We ran rev-vdW-DF2 on Ge2TeSe [Pmc21] and found that its cell volume per atom is 26.1 Å³ per atom.

We ran GGA-PBEsol on fluorite-type CoSi2 and found that its cell volume per atom is 12.6 Å³ per atom. In the lab, CoSi2 (Fm-3m) shows a volume of 12.87 Å³/atom (diffraction).

When monoclinic CdMg3H2F6 [C2/m] is calculated with GGA-PBEsol, the cell volume per atom is 12.1 Å³ per atom.

When orthorhombic tridymite (SiO2) [C2221] is calculated with GGA-PBE, the cell volume per atom is 14.8 Å³ per atom. In the lab, it shows a volume of 15.08 Å³/atom (diffraction).

When monoclinic B12P6As3BiSb2 [Pm] is calculated with PET-OMAD-S (machine-learned potential), the cell volume per atom is 13.6 Å³ per atom.

When cubic AlLiNa2F6 [Fm-3m] is calculated with SevenNet-0 (machine-learned potential), the cell volume per atom is 11.3 Å³ per atom. Experimentally, AlLiNa2F6 (P21/c) has a volume of 10.65 Å³/atom (diffraction).

We ran GGA-PBE on tetragonal Zr2CaSrO6 [I-42m] and found that its cell volume per atom is 13.8 Å³ per atom.

When rhombohedral Bi2Se3 [R-3m] is calculated with PET-OMAD-S+D3(BJ) (machine-learned potential), the cell volume per atom is 26.6 Å³ per atom. As measured, it has a volume of 28.38 Å³/atom (diffraction).

We ran rev-vdW-DF2 on SnBiSbTe4 [R3m] and found that its cell volume per atom is 33.4 Å³ per atom.

We ran PET-OMAD-S (machine-learned potential) on TiNbGe4 [F222] and found that its cell volume per atom is 15.7 Å³ per atom.

We ran LDA on alpha-KHF2 [I4/mcm] and found that its cell volume per atom is 12.1 Å³ per atom. As measured, it has a volume of 13.68 Å³/atom (diffraction).

When rhombohedral Zr3N2 [R-3c] is calculated with PET-MAD-S 1.6 (machine-learned potential), the cell volume per atom is 14.5 Å³ per atom.